DFT results

Crystal & Space group & Functional & Result & expt. \\
\hline
Sn3SSe3Te2 & P3m1, #156 & r2SCAN+D3(BJ) & mass per unit volume 5.859 g/cm3; average nearest-neighbor distance 2.750 angstrom; length of lattice vector a 3.886 angstrom; unit-cell edge length c 19.07 angstrom; mean bond length between the Sn site and its 6 nearest neighbours 2.772 angstrom & - \\
CdZnS2 & P-4m2, #115 & r²SCAN & mass per unit volume 4.494 g/cm3; average nearest-neighbor distance 2.399 angstrom; length of lattice vector a 3.957 angstrom; unit-cell edge length c 5.709 angstrom; minimum distance from Cd to any other atom 2.531 angstrom & - \\
BaCaBiBr & R-3m, #166 & r²SCAN & mass per unit volume 4.858 g/cm3; average nearest-neighbor distance 3.240 angstrom; length of lattice vector a 5.304 angstrom; unit-cell edge length c 39.25 angstrom; mean bond length between the Bi site and its 4 nearest neighbours 3.224 angstrom & - \\
Pb4Zr3O10 & I4/mmm, #139 & HSE & mass per unit volume 8.318 g/cm3; average nearest-neighbor distance 2.208 angstrom; length of lattice vector a 4.148 angstrom; unit-cell edge length c 29.29 angstrom; average Pb-site bond length (first coordination sphere) 2.884 angstrom & - \\
Ti2CuAl8 & P4/mmm, #123 & r²SCAN & mass per unit volume 3.635 g/cm3; average nearest-neighbor distance 2.623 angstrom; length of lattice vector a 4.026 angstrom; unit-cell edge length c 10.57 angstrom; mean bond length between the Cu site and its 8 nearest neighbours 2.453 angstrom & - \\
Pd2AuSbSn & P3m1, #156 & r²SCAN & mass per unit volume 10.89 g/cm3; average nearest-neighbor distance 2.720 angstrom; length of lattice vector a 4.492 angstrom; unit-cell edge length c 5.673 angstrom; mean bond length between the Sb site and its 8 nearest neighbours 2.915 angstrom & - \\
Pb4S3Te & R3m, #160 & r²SCAN & mass per unit volume 6.474 g/cm3; average nearest-neighbor distance 2.783 angstrom; length of lattice vector a 5.078 angstrom; unit-cell edge length c 36.27 angstrom; mean bond length between the Pb site and its 4 nearest neighbours 2.929 angstrom & - \\
RbNaZn2P2 & P4mm, #99 & r²SCAN & mass per unit volume 3.653 g/cm3; average nearest-neighbor distance 2.707 angstrom; length of lattice vector a 4.097 angstrom; unit-cell edge length c 8.156 angstrom; mean bond length between the Zn site and its 4 nearest neighbours 2.499 angstrom & - \\
ZnCdAs2P2 & P1 & HSE & mass per unit volume 4.909 g/cm3; average nearest-neighbor distance 2.386 angstrom; mean Cd–neighbor distance (4 nearest neighbors) 2.689 angstrom; mean Zn–neighbor distance (4 nearest neighbors) 2.506 angstrom & - \\
TeICl & P1, #1 & r2SCAN+D3(BJ) & mass per unit volume 4.533 g/cm3; average nearest-neighbor distance 2.656 angstrom; length of lattice vector a 4.178 angstrom; unit-cell edge length c 7.619 angstrom; average Te-site bond length (first coordination sphere) 2.733 angstrom & - \\
Ba2TlIO6 & R-3, #148 & r²SCAN & mass per unit volume 6.798 g/cm3; average nearest-neighbor distance 2.131 angstrom; length of lattice vector a 6.377 angstrom; unit-cell edge length c 14.61 angstrom; mean bond length between the Ba site and its 6 nearest neighbours 2.810 angstrom & - \\
CaYPt4Ga2 & P-6m2 & r²SCAN & mass per unit volume 11.51 g/cm3; average nearest-neighbor distance 2.693 angstrom; length of lattice vector a 4.340 angstrom; unit-cell edge length c 9.272 angstrom; mean bond length between the Ga site and its 6 nearest neighbours 2.608 angstrom & - \\
AgSc4AlSe8 & P-42m, #111 & r²SCAN & mass per unit volume 3.875 g/cm3; average nearest-neighbor distance 2.490 angstrom; length of lattice vector a 5.983 angstrom; unit-cell edge length c 11.33 angstrom; mean bond length between the Sc site and its 4 nearest neighbours 2.578 angstrom & - \\
strontium monosilicide (SrSi) & Pnma, #62 & r²SCAN & mass per unit volume 3.484 g/cm3; average nearest-neighbor distance 2.867 angstrom; length of lattice vector a 8.908 angstrom; unit-cell edge length b 4.046 angstrom; unit-cell edge length c 6.121 angstrom; mean bond length between the Sr site and its 7 nearest neighbours 3.305 angstrom & SrSi (CrB type (CaSi isotype), Cmcm): density 3.39 g/cm³ (single crystal) \\
Ca2Au4ZnGaIn2 & C222, #21 & GGA-PBEsol & mass per unit volume 9.550 g/cm3; average nearest-neighbor distance 2.804 angstrom; length of lattice vector a 5.836 angstrom; unit-cell edge length b 12.48 angstrom; unit-cell edge length c 5.887 angstrom; mean bond length between the Ca site and its 16 nearest neighbours 3.484 angstrom & - \\
ZrTi2Ag & P4/mmm, #123 & r²SCAN & mass per unit volume 6.562 g/cm3; average nearest-neighbor distance 2.913 angstrom; length of lattice vector a 3.050 angstrom; unit-cell edge length c 8.022 angstrom; mean bond length between the Ag site and its 8 nearest neighbours 2.880 angstrom & - \\
Zn2Cd2SeTe3 & C2, #5 & HSE & mass per unit volume 5.584 g/cm3; average nearest-neighbor distance 2.606 angstrom; length of lattice vector a 13.85 angstrom; unit-cell edge length b 6.265 angstrom; unit-cell edge length c 6.260 angstrom; conventional unit-cell parameter β 116.5 deg & - \\
Sn2Pb3Se6 & C2, #5 & r²SCAN & mass per unit volume 6.643 g/cm3; average nearest-neighbor distance 2.803 angstrom; length of lattice vector a 7.718 angstrom; unit-cell edge length b 12.35 angstrom; unit-cell edge length c 7.350 angstrom; conventional unit-cell parameter β 108.0 deg & - \\
Li2Sr2BrCl5 & P1 & HSE & mass per unit volume 2.771 g/cm3; average nearest-neighbor distance 2.542 angstrom; length of lattice vector a 7.029 angstrom; unit-cell edge length b 6.986 angstrom; unit-cell edge length c 7.367 angstrom; mean bond length between the Sr site and its 6 nearest neighbours 2.929 angstrom & - \\
Hg2STe & R3m & r²SCAN & mass per unit volume 7.594 g/cm3; average nearest-neighbor distance 2.634 angstrom; length of lattice vector a 4.421 angstrom; unit-cell edge length c 21.73 angstrom; mean bond length between the Hg site and its 4 nearest neighbours 2.716 angstrom & - \\
Hg3Al3Sb3SO2 & Cm, #8 & r²SCAN & mass per unit volume 5.696 g/cm3; average nearest-neighbor distance 2.153 angstrom; length of lattice vector a 7.586 angstrom; unit-cell edge length b 13.01 angstrom; unit-cell edge length c 6.819 angstrom; conventional unit-cell parameter β 105.5 deg & - \\
Li2RaPbSe4 & I-42m, #121 & r²SCAN & mass per unit volume 5.458 g/cm3; average nearest-neighbor distance 2.738 angstrom; length of lattice vector a 7.248 angstrom; unit-cell edge length c 8.839 angstrom; mean bond length between the Pb site and its 4 nearest neighbours 2.632 angstrom & - \\
CaLaPdAg & Amm2, #38 & r²SCAN & mass per unit volume 6.263 g/cm3; average nearest-neighbor distance 3.001 angstrom; length of lattice vector a 4.466 angstrom; unit-cell edge length b 4.047 angstrom; unit-cell edge length c 11.54 angstrom; mean bond length between the Ag site and its 9 nearest neighbours 3.101 angstrom & - \\
titanite-type CaSi2O5 & C2/c & r²SCAN & mass per unit volume 3.644 g/cm3; average nearest-neighbor distance 1.730 angstrom; length of lattice vector a 6.355 angstrom; unit-cell edge length b 8.393 angstrom; unit-cell edge length c 6.561 angstrom; conventional unit-cell parameter β 113.3 deg & a = 6.342 Å (single crystal, single-crystal X-ray diffraction at room pressure, on the paper's own axes) \\